cubic As4O6: calculated and measured properties

### Volume
| source | value | notes |
|---|---|---|
| DFT-r2SCAN | 17.65 Å³/atom | calculated |
| PET-OMAD-S+D3(BJ) (machine-learned potential) | 15.12 Å³/atom | calculated |
| r2SCAN+D3(BJ) | 16.23 Å³/atom | calculated |
| CHGNet 0.3.0+D3(BJ) (machine-learned potential) | 15.66 Å³/atom | calculated |
| SevenNet-l3i5+D3(BJ) (machine-learned potential) | 16.84 Å³/atom | calculated |
| DFT (LDA) | 14.75 Å³/atom | calculated |
| HSE06+D3 | 16.19 Å³/atom | calculated |
| r2SCAN+rVV10 | 16.29 Å³/atom | calculated |
| r2SCAN+D4 | 16.58 Å³/atom | calculated |
| rev-vdW-DF2 | 16.32 Å³/atom | calculated |
| experiment | 16.98 Å³/atom | diffraction |
| experiment | 16.97 Å³/atom | 295 K, diffraction |

### Bulk modulus
| source | value | notes |
|---|---|---|
| r2SCAN+rVV10 | 15 GPa | calculated |
| SevenNet-l3i5+D3(BJ) (machine-learned potential) | 11.25 GPa | calculated |
| r2SCAN+D3(BJ) | 14.38 GPa | calculated |
| DFT (LDA) | 21.54 GPa | calculated |
| rev-vdW-DF2 | 14.3 GPa | calculated |
| DFT-r2SCAN | 9 GPa | calculated |
| experiment | 10.78 GPa | high-pressure XRD |
| experiment | 7 GPa | synchrotron powder XRD equation of state |

### Lattice constant a
| source | value | notes |
|---|---|---|
| r2SCAN+D3(BJ) | 10.91 Å | calculated |
| experiment | 11.074 Å | diffraction |
| experiment | 11.075 Å | arsenolite |
| experiment | 11.06 Å | arsenolite |

### Band gap
| source | value | notes |
|---|---|---|
| r2SCAN+D3(BJ) | 4.54 eV | calculated |
| rev-vdW-DF2 | 4.02 eV | calculated |
| revTPSS | 4.28 eV | calculated |
| DFT-HSE06 | 5.40 eV | calculated |
| HSE06@PBE | 5.36 eV | calculated |
| evGW0 | 6.87 eV | calculated |
| DD-r2SCANH with spin-orbit coupling | 7.06 eV | calculated |
| G0W0 with spin-orbit coupling | 6.61 eV | calculated |
| r2SCAN+rVV10 | 4.52 eV | calculated |
| DFT-r2SCAN | 4.56 eV | calculated |
| HSE06+D3 | 5.42 eV | calculated |
| DFT (LDA) | 3.86 eV | calculated |
| GLLB-SC | 6.55 eV | calculated |
| PBE0 | 6.15 eV | calculated |
| experiment | 4.0 eV | senarmontite type |

### Cohesive energy
| source | value | notes |
|---|---|---|
| r2SCAN+rVV10 | 4.23 eV/atom | calculated |
| DFT-r2SCAN | 4.11 eV/atom | calculated |
| diffusion Monte Carlo on cohesion (with LDA's fixed nodes) | 4.09 eV/atom | calculated |
| experiment | 4.1007 eV per atom | arsenolite, 0 K |

### Static dielectric constant
| source | value | notes |
|---|---|---|
| DFT-r2SCAN | 4.3 | calculated |
| experiment | 3.3 | senarmontite type |

### Formation energy
| source | value | notes |
|---|---|---|
| HSE06+D3 | -1.185 eV/atom | calculated |
| r2SCAN+rVV10 | -1.292 eV/atom | calculated |
| DFT-r2SCAN | -1.262 eV/atom | calculated |
| r2SCAN+D4 | -1.283 eV/atom | calculated |
| experiment | -1313.9 kJ/mol, or -1.3618 eV/atom | formation enthalpy, octahedral, 298 K |
| experiment | -314 kcal/mol, or -1.36 eV/atom | formation enthalpy, octahedral, 298 K |
| experiment | -657.1 kJ/mol for As2O3, or -1.362 eV per atom | formation enthalpy |

### Density
| source | value | notes |
|---|---|---|
| r2SCAN+rVV10 | 4.03 g/cm³ | calculated |
| DFT-r2SCAN | 3.72 g/cm³ | calculated |
| r2SCAN+D4 | 3.96 g/cm³ | calculated |
| HSE06+D3 | 4.06 g/cm³ | calculated |
| r2SCAN+D3(BJ) | 4.048 g/cm³ | calculated |
| experiment | 3.86 g/cm³ | cubic |